First-principles data

Zn5S3SeTe (R3m, no. 160), ε_biax = -1.5% in the (10-10) plane / Stillinger-Weber (force field) / E_strain 4.876 meV per atom / mean in-plane stress σ∥ (positive = tensile) -2.389 GPa
Cu3Sn (Pm-3m) / GGA-PBEsol / V/N 13.8 A^3/atom; vs observed: Cu3Sn (Cmcm): volume = 14.28 Å³/atom (293 K, diffraction)
MnTiF6 (R-3) / GGA-PBEsol (remark: without LO-TO splitting) / maximum zone-center phonon frequency (no LO-TO splitting) 595 cm⁻¹
CsRbLi2S2 (P4mm, no. 99) / PET-MAD-S 1.6 (machine-learned potential) / Voigt–Reuss–Hill shear modulus 14.47 GPa / VRH Young's modulus 35.68 GPa / second-order elastic constant C11 47.38 GPa / second-order elastic constant C12 11.61 GPa / second-order elastic constant C13 14.71 GPa / second-order elastic constant C33 28.03 GPa
AuCuAl2Se4 (I-4, no. 82) / GGA-PBEsol / lowest Γ-point phonon frequency excluding acoustic modes (imaginary reported as negative) 20.27 cm⁻¹
MnPd2In (Fm-3m), +1.5% biaxial strain in the (001) plane / r²SCAN / calculated density 9.769 g cm⁻³ / average nearest-neighbor distance 2.765 Å / minimum distance from Pd to its nearest neighbors 2.765 Å / longest center-to-vertex distance in the Pd coordination polyhedron 2.765 Å / lattice strain perpendicular to the (001) planes -2.590 %
Ba2ScLiO4 (P4/mmm, no. 123) / MACE-MPA-0 (machine-learned potential) / B0 72 GPa
Cd2HgZnTe4 (P3m1, no. 156) / PET-OMAD-S (machine-learned potential) / enthalpy of formation -0.31 eV atom⁻¹
CaAg2S2 (P-3m1, no. 164) / LDA (VWN) / calculated energy gap 0.63 eV
Zr4Cd (I4/mmm, no. 139) / r²SCAN / density of states within about 0.2 eV of the Fermi energy 0.935 states/eV per atom / ħω_p (directional average) 3.826 eV / Drude plasma frequency for light polarized along c 3.340 eV / ρ0λ averaged over transport directions 13.16 10⁻¹⁶ Ω m² / ρλ figure of merit for basal-plane transport 11.28 10⁻¹⁶ Ω m² / (ρλ)_c 19.72 10⁻¹⁶ Ω m²
SnSiO4 (I-4, no. 82), -3.6% strain along [100], no Poisson relaxation / HSE06 / average nearest-neighbor distance 1.671 Å / minimum distance from O to its nearest neighbors 1.619 Å / longest center-to-vertex distance in the O coordination polyhedron 1.622 Å
arsenopyrite-type iridium pernitride / B3LYP+SOC / V/N 9.4 A^3/atom